First-principles data

tetragonal ordered CdSi0.5Ge0.5N2 (I-4), 1/1 SL / PET-OMAD-S (machine-learned potential) / bulk modulus B 167 GPa
tetragonal Gd4BiSbO4 (P4/mmm), 1/1 SL / r²SCAN / bulk modulus B 74 GPa
hexagonal MnAl2Ga (P63/mmc) / PET-OMat-S (machine-learned potential) / bulk modulus B 102 GPa
rhombohedral ordered RhAl0.5In0.5 (R-3m), 2/2 SL / MACE-MPA-0 (machine-learned potential) / bulk modulus B 164 GPa
NaCl-type InP / GGA-PBEsol / bulk modulus B 85 GPa; vs expt.: bulk modulus 130 GPa (6-coordinate, high-pressure phase)
orthorhombic CdZn2SeTe2 (C222) / Stillinger-Weber (force field) (remark: doubtful: it relaxed to a cell whose proportions differ from the given one's by over 8%) / bulk modulus B 65 GPa
W2Ag2CuAl3 (P4mm) / EAM (force field) / bulk modulus B 124 GPa
monoclinic AgLaPdPtAl2 (P2/c), 2/2 SL / SevenNet-l3i5 (machine-learned potential) / bulk modulus B 99 GPa
AlB2-type TaB2 / r²SCAN / bulk modulus B 317 GPa; vs expt.: bulk modulus 336.3 GPa (AlB2-type hexagonal, powder, equation of state from high-pressure X-ray diffraction)
tetragonal Rb2CaMgSb2 (P-4m2) / r²SCAN / bulk modulus B 22 GPa
orthorhombic Ti2Cu5Ni5 (Pmmm), 1/1 SL / GGA-PBEsol / bulk modulus B 189 GPa
hexagonal LuScSe2 (P-6m2), 2/2 SL / PET-MAD-S 1.6 (machine-learned potential) / bulk modulus B 87 GPa
tetragonal TiMoCu (P4/nmm) / SevenNet-l3i5 (machine-learned potential) / bulk modulus B 144 GPa
TiSnS4 (P-4m2), 2 + 2 superlattice / PET-OMat-S (machine-learned potential) / bulk modulus B 40 GPa
cubic TiRhCu4 (F-43m) / r²SCAN / bulk modulus B 185 GPa
rhombohedral Ca4CdSnPb (R3m), 1/1 SL / MACE-MPA-0 (machine-learned potential) / bulk modulus B 31 GPa